First-principles data

DFT (PBEsol) predicts that a (100)-oriented HfO8Si2Th surface (space group I-4m2) (10.3-Å-thick slab) has a calculated energy gap of 4.21 eV.
DFT (PBEsol) gives Ni3Si (space group Pm-3m) a calculated energy gap of 0.00 eV. Measurements on it find a band gap of 0 eV (metallic, no gap).
DFT-LDA predicts that a 2D form of ε-InSe (space group P-6m2) (thickness of 3 layers) has a calculated energy gap of 0.58 eV. Experimentally, InSe (P-6m2) has an optical gap of 1.9 eV (film, 2 layers, 300 K, photoluminescence).
DFT (PBE) gives K2AgAs (space group Cmcm) a calculated energy gap of 1.06 eV.